Simulation summary

Sr2LiAgIn4Si2 (Amm2) was studied in HSE03, where its electronic density of states near the Fermi level (within about 0.2 eV) equals 0.181 states/eV per atom. Within DFT-PBEsol, Pb2ZnSnS4 (R-3m) is found to have a compression modulus of 67 GPa. Within DFT-PBEsol, La6CoSn2 (#189) (under biaxial strain of -1.5% in the (0001) plane) is found to have a calculated band gap of 0.0 eV. Within PET-OMat-S (machine-learned potential), Ca2CuAgMnO2S2 (I-4m2) (remark: without LO-TO splitting) is found to have a maximum zone-center phonon frequency (no LO-TO splitting) of 608 cm-1. Within DFT-HSE06, LiVSe2 (#160) (under biaxial strain of -0.75% in the (0001) plane) is found to have a calculated smallest valence-to-conduction band gap at the same k-point of 0.953 eV, an energy relative to the unstrained structure of 1.116 meV atom⁻¹ and a ⟨σ_∥⟩ (tension positive) of -1.453 GPa. Within DFT-r2SCAN, TaRhNi2 (P4/mmm) is found to have a θ_D from the mean sound velocity of 441.0 K. Within DFT-r2SCAN, Ba3Mg2Cu2As4 (#164) is found to have a mass density of 5.170 g/cm3, an avg. NN distance r_NN of 2.812 Å, a lattice constant a of 4.405 Å, a unit-cell parameter c of 16.96 Å and a mean first-shell distance ⟨R⟩ for the Ba site of 3.401 Å. Within rigid-ion Morse (force field), Ruddlesden-Popper Sr2TiO4 (under uniaxial strain of +3% in the [110] direction) is found to have an energy relative to the unstrained structure of 6.705 meV atom⁻¹ and a stress along the uniaxial loading direction (positive for tension) of 5.015 GPa. MnSnSe4 (#10) (moments aligned in the same direction) was studied in HISS, where its highest spin magnetic moment among all atomic sites equals 3.952 μB. Experiment gives LiO (P63/mmc) an optical gap of 3.0 eV (powder, 295 K, UV/Vis diffuse reflectance). Föppl-structure LiO (P63/mmc before relaxation) was studied in HSE12s, where its calculated smallest valence-to-conduction band gap at the same k-point equals 4.944 eV. Fe3Pd5 (#123) (under uniaxial strain of -2.4% in the [100] direction, other dimensions fixed) was studied in PET-OMat-S (machine-learned potential), where its energy relative to the unstrained structure equals 10.76 meV atom⁻¹ and its stress along the uniaxial loading direction (positive for tension) equals -7.349 GPa. CaAuGa6 (#123) (at a pressure of 5 GPa) was studied in BEEF-vdW, where its electronic density of states near the Fermi level (within about 0.2 eV) equals 0.292 states/eV per atom.